r2SCAN predicts that the 119Sn Mössbauer spectrum of FeAgSn4 (I4/mcm) has an isomer shift against CaSnO3 or SnO2 (Sn) of 2.34 mm/s, a quadrupole splitting (Sn) of -0.78 mm/s, a field gradient Vzz (Sn) of 8.85 ×10²¹ V/m² and a field gradient's asymmetry (Sn) of 0.60.
r2SCAN gives recoil-free γ-ray resonance absorption by europium-151 in tetragonal EuFeOSe (P4/nmm, tetragonal) an isomer shift against EuF3 (Eu) of -2.5 mm/s.
r2SCAN+rVV10 predicts that monoclinic cesium iron aluminum selenide (Cs2FeAlSe4) (C2, monoclinic) has an electron density of states mass of 12 m_e, an effective density of conduction states at 300 K of 1.1e+21 per cm³, a distance to the next conduction band of its spin of 0.04 eV, a hole mass of 4.3 m_e, a hole density of states mass of 5.3 m_e and an effective density of valence states at 300 K of 3.1e+20 per cm³.
r2SCAN gives orthorhombic Ba2Pt3Zn5 intermetallic (Ibam, orthorhombic) a nearest neighbours (Pt–Zn) of 2.56 Å and a nearest neighbours (Ba–Pt) of 3.35 Å.
HSE06 gives cubic barium disilicide a calculated least direct gap of 0.37 eV, a calculated band gap with spin-orbit coupling of 0.36 eV and a calculated least direct gap with spin-orbit coupling of 0.36 eV. Measurements on BaSi2 (Pnma) find a smallest direct gap of 1.39 eV (film, 500 nm, 295 K, direct absorption edge from photocurrent spectrum). Measurements on BaSi2 (phase not stated) find a band gap of 1.3 eV (indirect, approximate).
r2SCAN predicts that monoclinic rubidium calcium copper fluoride (Rb2CaCu3F12) (C2/m, monoclinic) has a mean Bader basin volume (Rb) of 28.6 Å³, a mean Bader basin volume (Ca) of 11.9 Å³, a mean Bader basin volume (Cu) of 7.3 Å³ and a mean Bader basin volume (F) of 14.7 Å³.
r2SCAN gives triclinic Li2SnP2O7 (P-1, triclinic) a nearest neighbours (P–O) of 1.50 Å, a nearest neighbours (Li–O) of 1.92 Å and a nearest neighbours (Sn–O) of 2.24 Å.
r2SCAN gives hexagonal titanium cobalt germanide (Ti6CoGe2) (P-62m, hexagonal) a largest spin moment within a sphere of 0.48 μB.
HSE06 predicts that K6OCl4 (R-3c) has a calculated band gap of 3.23 eV.
r2SCAN predicts that orthorhombic barium vanadium nitride (BaVN3) (Cmcm, orthorhombic) has a field gradient Vzz (Ba) of 3.57 ×10²¹ V/m², a field gradient's asymmetry (Ba) of 0.52, a quadrupole coupling size (Ba) of 20.4 MHz, a highest NQR line (Ba) of 10.6 MHz, a field gradient Vzz (V) of 2.68 ×10²¹ V/m² and a field gradient's asymmetry (V) of 0.85.
r2SCAN predicts that cubic La5Ir3Al2 intermetallic (I2_13, cubic) has a formation energy of -0.77 eV/atom.
r2SCAN predicts that monoclinic Sc2AgAuSn2 intermetallic (Pm, monoclinic) has a states at Fermi level with spin-orbit coupling of 0.07 per eV per atom.